We ran DFT-PBE on TaMoCN (R3m) and found that its average DOS within approximately ±0.2 eV of the Fermi level is 0.349 states/eV per atom and its average band velocity magnitude at E_F is 5.754 10⁵ m/s.

When δ-HfN is calculated with RPBE, the average DOS within approximately ±0.2 eV of the Fermi level is 0.312 states/eV per atom and the average band velocity magnitude at E_F is 10.74 10⁵ m/s.

When HfSnSe₄ (Cmmm) (fixed TiSnSe₄ cell) is calculated with DFT (LDA), the average DOS within approximately ±0.2 eV of the Fermi level is 0.197 states/eV per atom.

When InB4P5 (Cm) is calculated with DFT-PBE, the average DOS within approximately ±0.2 eV of the Fermi level is 0.060 states/eV per atom.

We ran DFT-PBE on α-Fe (uniaxial strain ∥ [001]: -2.4%) and found that its average DOS within approximately ±0.2 eV of the Fermi level is 0.934 states/eV per atom, its average band velocity magnitude at E_F is 4.240 10⁵ m/s, its electron spin polarization in an energy window around E_F is 44.32 % and its largest atomic spin magnetic moment is 2.126 μB. Experiment gives unstrained Fe (Im-3m) an ordered moment of 2.2 μB (for Fe, neutron scattering).

We ran DFT-PBEsol on HgMgSeTe (P4/mmm) and found that its average DOS within approximately ±0.2 eV of the Fermi level is 0.259 states/eV per atom and its average band velocity magnitude at E_F is 7.553 10⁵ m/s.

We ran DFT-PBE on PtAu (Pm3̄m) and found that its average DOS within approximately ±0.2 eV of the Fermi level is 0.757 states/eV per atom, its average band velocity magnitude at E_F is 4.612 10⁵ m/s and its E − E(CuPt-type) is 91.85 meV/atom.

When AlNbAs₂I₂ (P2/m) is calculated with r2SCAN+D3(BJ), the average DOS within approximately ±0.2 eV of the Fermi level is 0.537 states/eV per atom.